Simulation summary

BaPd2S4 (P21/m), antimony atom occupying a sulfur lattice site (SbS) (next to 1 S), site fraction 1/16; DD-RSH-CAM (remark: doubtful: the run may have ended in a false, metastable or unconverged electronic or spin state); theoretical largest Eg near the Fermi energy 0.516 eV; theoretical E_LUMO − E_HOMO 0.000 eV; largest on-site spin moment 0.290 μ_B
wurtzite ZnTe (P63mc), Fe substituting for Zn, 25% Fe; CAM-B3LYP (remark: doubtful: the moment doesn't fit the electron count, so bands are partly filled on this k-mesh); theoretical largest Eg near the Fermi energy 0.305 eV; theoretical E_LUMO − E_HOMO 0.000 eV; total spin moment per cell 3.75 μ_B; largest on-site spin moment 3.352 μ_B [observed: ZnTe (P63mc): band gap = 2.3 eV (nanostructure, micro-photoluminescence of single nanowires at room temperature)]
LaLuCu2O2Se2 (P4mm); r²SCAN+D3(BJ)-ATM; theoretical largest Eg near the Fermi energy 1.538 eV; theoretical E_LUMO − E_HOMO 1.538 eV
Ga6Al9AsP11Sb3 (C2); HSE06 hybrid DFT; theoretical largest Eg near the Fermi energy 1.421 eV; theoretical E_LUMO − E_HOMO 1.421 eV